First-principles data

## CdI2-type NiO<sub>2</sub>
r²SCAN+D3(BJ) results
volume: 9.8 Å³ per atom

## SrCO<sub>3</sub> [P2<sub>1</sub>/m, monoclinic]
MACE-MPA-0 (machine-learned potential) results
volume: 14.0 Å³ per atom
measured: SrCO3 (Pnma): volume 12.95 Å³/atom (diffraction)